DFT results

PdAu$_2$Cu$_3$Sn$_2$ (#6) by PBE -> volume per atom 16.7 Å3/atom
Mn2AsBr (P3m1) by optB88-vdW -> volume per atom 22.7 Å3/atom
AuBe5-type HfNi$_5$ by PBEsol -> volume per atom 11.9 Å3/atom
Fe4As (Pm-3m) by PET-OMat-S (machine-learned potential) -> volume per atom 16.4 Å3/atom
BaSrHfTiO6 (Pmmm), -1% uniaxial strain along [001] by PBE+U -> volume per atom 13.6 Å3/atom
KIn2CP (P4mm), -2.25% biaxial strain in the (110) plane by LDA (remark: doubtful: it relaxed to a cell whose proportions differ from the given one's by over 8%) -> volume per atom 23.2 Å3/atom
Ge2TeSe (Pmc21), +1.2% biaxial strain in the (001) plane by rVV10 -> volume per atom 28.2 Å3/atom
Co$_7$GeSi (#156) by PET-OMat-S (machine-learned potential) -> volume per atom 11.1 Å3/atom
ZrTiN2 (P4/mmm), at 3 GPa by PBE -> volume per atom 10.9 Å3/atom
InGa$_4$Sb$_5$ (#119) by revPBE -> volume per atom 32.1 Å3/atom
WP (#186) by PBE -> volume per atom 16.4 Å3/atom; vs measured: WP (Pnma): volume 14.39 Å³/atom (diffraction)
AlOCl (#59) by PBE+D3(BJ) -> volume per atom 14.9 Å3/atom; vs measured: volume 16.71 Å³/atom (diffraction)
galena (PbS) (Fm-3m), at 6 GPa by LDA -> volume per atom 22.6 Å3/atom; vs measured: PbS (Fm-3m) at ambient pressure: volume 26.15 Å³/atom (diffraction)
Mn$_3$CuN (#115) by PBE -> volume per atom 11.4 Å3/atom
K$_2$AgSbBr$_6$ (#225), pressure: 4 GPa by PBEsol -> volume per atom 29.9 Å3/atom
GeSi2O6 (C222), at 12 GPa by rigid-ion Morse (force field) -> volume per atom 13.7 Å3/atom
MgCdZn2Te4 (Pm), -0.75% biaxial strain in the (001) plane by PBE -> volume per atom 32.0 Å3/atom
Cu$_2$NCl (#115) by SevenNet-l3i5 (machine-learned potential) (remark: doubtful: it relaxed to a cell whose proportions differ from the given one's by over 8%) -> volume per atom 15.5 Å3/atom
SnGeSi$_4$ (#2) by PBEsol -> volume per atom 22.5 Å3/atom
face-centered cubic Nb by PBEsol -> volume per atom 18.1 Å3/atom; vs measured: Nb (Im-3m): volume 18.07 Å³/atom (diffraction)
ZrSnSe4 (P-3m1), +1% biaxial strain in the (0001) plane by PBE+D3(BJ) -> volume per atom 25.2 Å3/atom
Ta$_3$WMo$_3$ (#160), -2.25% (0001) biaxial strain by EAM (force field) -> volume per atom 16.2 Å3/atom
NiPtAgAl (#216) by revPBE -> volume per atom 14.9 Å3/atom
Zn$_2$SeTe (#160) by SevenNet-l3i5 (machine-learned potential) -> volume per atom 26.6 Å3/atom